Calculated properties

- cubic AlN in #216, (110) face, thickness t = 4.6 Å: HSE06@PBE theoretical smallest direct gap 3.491 eV; vs experiment: AlN (F-43m): smallest direct gap = 5.93 eV (film, spectroscopic ellipsometry)
- wurtzite InP in P63mc, (10-10) surface, 14.6 Å film: DFT (PBEsol) theoretical smallest direct gap 0.786 eV; vs experiment: InP (P63mc): band gap = 1.42 eV (nanostructure, 300 K, photoluminescence)